Simulation summary

Ir2PtNi in P3m1, trigonal
functional: PET-OMat-S (machine-learned potential)
remark: without LO-TO splitting
maximum zone-center phonon frequency (no LO-TO splitting): 242 cm^-1

1T-TaSe2 in P-3m1, trigonal, (0001) in-plane biaxial strain of -1.5%
functional: r2SCAN+rVV10
remark: without LO-TO splitting
maximum zone-center phonon frequency (no LO-TO splitting): 274 cm^-1

MoTe2, two-dimensional crystal, +1.6% in-plane uniaxial strain perpendicular to the shortest lattice vector, other dimensions fixed
functional: PBEsol
remark: without LO-TO splitting
maximum zone-center phonon frequency (no LO-TO splitting): 294 cm^-1

SnGe2C in P-6m2, hexagonal
functional: PET-OMAD-S (machine-learned potential)
remark: without LO-TO splitting
maximum zone-center phonon frequency (no LO-TO splitting): 661 cm^-1

MnZn in Pm-3m, cubic
functional: PBE
remark: not the ground state; without LO-TO splitting
maximum zone-center phonon frequency (no LO-TO splitting): 238 cm^-1

Pb2HfTiO6 in P4mm
functional: PBEsol
remark: without LO-TO splitting
maximum zone-center phonon frequency (no LO-TO splitting): 771 cm^-1

orthorhombic tridymite (SiO2) in C2221, orthorhombic, +2% equibiaxial strain in (001), other strain components zero
functional: PET-OMAD-S (machine-learned potential)
remark: without LO-TO splitting
maximum zone-center phonon frequency (no LO-TO splitting): 1231 cm^-1
experiment: unstrained SiO2 (rutile (stishovite), P42/mnm): highest zone-centre phonon 967 cm⁻¹ (Raman scattering)

zinc-blende GaBi in F-43m
functional: RPBE
remark: without LO-TO splitting
maximum zone-center phonon frequency (no LO-TO splitting): 162 cm^-1

InLi7O4 in Pmmm, orthorhombic
functional: MACE-MPA-0 (machine-learned potential)
remark: without LO-TO splitting
maximum zone-center phonon frequency (no LO-TO splitting): 865 cm^-1

Pb3CdTe4 in R-3m, rhombohedral
functional: PBEsol
remark: without LO-TO splitting
maximum zone-center phonon frequency (no LO-TO splitting): 119 cm^-1

LaNi2Ge2 in I4/mmm, tetragonal, uniaxial strain ε = +1% along [001]
functional: LDA
remark: without LO-TO splitting
maximum zone-center phonon frequency (no LO-TO splitting): 249 cm^-1

SiGe in P3m1, +3.6% biaxial strain in the (0001) plane, other dimensions held
functional: Tersoff (force field)
remark: without LO-TO splitting
maximum zone-center phonon frequency (no LO-TO splitting): 448 cm^-1
experiment: Si0.5Ge0.5 (diamond-type random alloy, Fd-3m): highest zone-centre phonon 490 cm⁻¹ (film, 300 K, Raman scattering)

InP in I4/mcm, tetragonal
functional: PBEsol
remark: without LO-TO splitting
maximum zone-center phonon frequency (no LO-TO splitting): 287 cm^-1
experiment: InP (zinc blende, F-43m): highest zone-centre phonon 302 cm⁻¹ (confocal micro-Raman)

MgAg2 in Fd-3m, cubic
functional: PBEsol
remark: without LO-TO splitting
maximum zone-center phonon frequency (no LO-TO splitting): 265 cm^-1

AlN, -2.4% equibiaxial strain in (0001), other strain components zero
functional: SevenNet-l3i5 (machine-learned potential)
remark: without LO-TO splitting
maximum zone-center phonon frequency (no LO-TO splitting): 761 cm^-1
experiment: AlN (F-43m): highest zone-centre phonon 646 cm⁻¹ (film, infrared spectroscopic ellipsometry)

Al3PAs2 in Imm2, orthorhombic, uniaxial strain ε = +1% along [100]
functional: PBE
remark: without LO-TO splitting
maximum zone-center phonon frequency (no LO-TO splitting): 407 cm^-1

Li2SrHfGe2 in P-62m
functional: PBE
remark: without LO-TO splitting
maximum zone-center phonon frequency (no LO-TO splitting): 423 cm^-1

Al4PAsSb2 in P3m1, trigonal
functional: r²SCAN
remark: without LO-TO splitting
maximum zone-center phonon frequency (no LO-TO splitting): 428 cm^-1

SrFe2HfO6 in Imm2, orthorhombic
functional: SevenNet-0 (machine-learned potential)
remark: not the ground state; without LO-TO splitting
maximum zone-center phonon frequency (no LO-TO splitting): 670 cm^-1

ZrPtS4 in P2/m, monoclinic, (100) in-plane biaxial strain of -1.6%
functional: PBE+D3(BJ)
remark: without LO-TO splitting
maximum zone-center phonon frequency (no LO-TO splitting): 348 cm^-1

WMoS4 in P-6m2, +2.25% biaxial strain in the (0001) plane, other dimensions held
functional: PET-OMat-S+D3(BJ) (machine-learned potential)
remark: without LO-TO splitting
maximum zone-center phonon frequency (no LO-TO splitting): 453 cm^-1

zinc-blende CdS in F-43m, cubic, pressure: 4 GPa
functional: PBEsol
remark: without LO-TO splitting
maximum zone-center phonon frequency (no LO-TO splitting): 258 cm^-1
experiment: CdS (F-43m): highest zone-centre phonon 246 cm⁻¹ (film, 4.1 nm, 100 K, in situ resonant Raman)

Pb2SO5 in C2/m
functional: r²SCAN
remark: without LO-TO splitting
maximum zone-center phonon frequency (no LO-TO splitting): 1092 cm^-1

SrAu5 in P6/mmm, hexagonal
functional: LDA
remark: without LO-TO splitting
maximum zone-center phonon frequency (no LO-TO splitting): 207 cm^-1

CdZnTe2 in P-4m2, tetragonal
functional: Stillinger-Weber (force field)
remark: without LO-TO splitting
maximum zone-center phonon frequency (no LO-TO splitting): 262 cm^-1

Sn2ZrTiO6 in Amm2
functional: MACE-MPA-0 (machine-learned potential)
remark: without LO-TO splitting
maximum zone-center phonon frequency (no LO-TO splitting): 644 cm^-1

β-NiZn in Pm-3m, cubic, uniaxial strain ε = -2.4% along [001]
functional: MACE-MPA-0 (machine-learned potential)
remark: without LO-TO splitting
maximum zone-center phonon frequency (no LO-TO splitting): 218 cm^-1

PbSnTi2O6 in P4/mmm, tetragonal
functional: SevenNet-0 (machine-learned potential)
remark: without LO-TO splitting
maximum zone-center phonon frequency (no LO-TO splitting): 738 cm^-1

Zr2TiNiSi4 in Pm, monoclinic
functional: PBE
remark: without LO-TO splitting
maximum zone-center phonon frequency (no LO-TO splitting): 418 cm^-1

wurtzite AlSb, uniaxial strain ε = -2.25% along [0001]
functional: r²SCAN
remark: without LO-TO splitting
maximum zone-center phonon frequency (no LO-TO splitting): 333 cm^-1
experiment: unstrained AlSb (F-43m): highest zone-centre phonon 319 cm⁻¹ (infrared reststrahlen reflectivity)

Hf3WCN3 in P4mm, tetragonal
functional: PET-OMAD-S (machine-learned potential)
remark: without LO-TO splitting
maximum zone-center phonon frequency (no LO-TO splitting): 625 cm^-1

Zr4CP4 in I4/mmm, tetragonal, (001) in-plane biaxial strain of +0.75%
functional: PBEsol
remark: without LO-TO splitting
maximum zone-center phonon frequency (no LO-TO splitting): 405 cm^-1